Calculated properties

trigonal platinum ditelluride [P-3m1], (10-10)-plane biaxial strain: -1.5%; PBEsol; mean atomic volume: 24.7 Å3/atom [measured: unstrained PtTe2 (P-3m1): volume = 24.43 Å³/atom (diffraction)]